K2CuSb (No. 63) by PBEsol → conduction-band effective mass 0.41 m0
WSeTe (No. 187) by PET-OMat-S+D3(BJ) (machine-learned potential) → cell volume per atom 22.1 Å³ per atom
Zr2SbAs3S12 (No. 6) by r2SCAN → conduction-band effective mass 0.85 m0
BiAlO3 (No. 167) by PBE → cell volume per atom 11.2 Å³ per atom
Mn2SiTeO7 (No. 8), -0.8% biaxial strain in the (001) plane by WC → magnetization M 0.73 μB/atom
PbVBO4 (No. 64) by r2SCAN → largest on-site spin moment 1.870 μB
covellite CuS (P63/mmc), +3.6% uniaxial strain along [0001], other dimensions held by MACE-MPA-0 (machine-learned potential) → energy difference ΔE with respect to the unstrained lattice 10.47 meV/atom, axial stress under uniaxial loading (tensile positive) 5.090 GPa
In2S2Se (No. 9) by PBEsol → min. S–1NN distance 2.540 Å, first-shell S bond distance (max.) 2.797 Å
In6P5As (No. 146) by SevenNet-0 (machine-learned potential) → elastic constant C44 25.87 GPa
TiSnSe4 (No. 164) by SCAN → calculated bandgap 0.00 eV
Na2CoCrO4 (No. 164) by SevenNet-0 (machine-learned potential) (remark: without LO-TO splitting) → highest Γ-point phonon frequency 506 cm⁻¹
NiCu2 (No. 225) by PBE → heat of formation 0.43 eV/atom
In2Ge2O7 (Fd-3m), +2.4% biaxial strain in the (001) plane by r2SCAN → cell volume per atom 10.9 Å³ per atom; vs expt.: unstrained In2Ge2O7 (C2/m): volume = 12.73 Å³/atom (300 K, diffraction)
AuGaNI (No. 160) by PBEsol → cell volume per atom 20.6 Å³ per atom
CuBr, ultrathin sheet, on the lattice of CuI by PBE → conduction-band effective mass 0.43 m0
ordered In1.5Ga0.5O3 (No. 146), -1.2% biaxial strain in the (0001) plane by PBE → cell volume per atom 12.2 Å³ per atom
Ge6SeTe5 (Cm), +2% biaxial strain in the (001) plane by SCAN (remark: doubtful) → orientationally averaged effective hole mass (harmonic average) 0.183 m0
Pb2SnTiO6 (No. 25) by PBE (remark: doubtful: it includes the strain energy of another functional's geometry) → heat of formation -1.81 eV/atom
InGaPSb (R3m) by PET-OMat-S (machine-learned potential) → softest optical mode frequency at q = 0 (negative if unstable) 46.90 cm⁻¹
TaNb2Ni9 (No. 186) by PBE → magnetization M 0.00 μB/atom
PdAg2ZnAl4 (No. 38) by PBEsol → cell volume per atom 15.6 Å³ per atom
TaMoW2 (No. 216) by LDA → D(E) averaged from about 0.2 eV below to about 0.2 eV above E_F 0.428 states/eV per atom, average electron speed at the Fermi level 7.656 10⁵ m/s
fcc Co by WC → density of states at the Fermi level 1.180 states/eV per atom, average electron speed at the Fermi level 3.765 10⁵ m/s, spin polarisation of the electronic states near the Fermi level -74.88 %, G_H 109.9 GPa, Young's modulus (Voigt–Reuss–Hill average) 285.7 GPa, elastic constant C11 324.8 GPa; vs expt.: Young's modulus = 199.7 GPa (β (fcc), 298 K), C11 = 225 GPa (298 K); Co (ε, hexagonal, P63/mmc): shear modulus = 76 GPa
rock-salt SrSe (Fm-3m), -1.2% uniaxial strain along [001] by revPBE → calculated minimum direct energy gap 2.780 eV; vs expt.: unstrained SrSe (NaCl structure, Fm-3m): smallest direct gap = 4.47 eV (2 K, at X)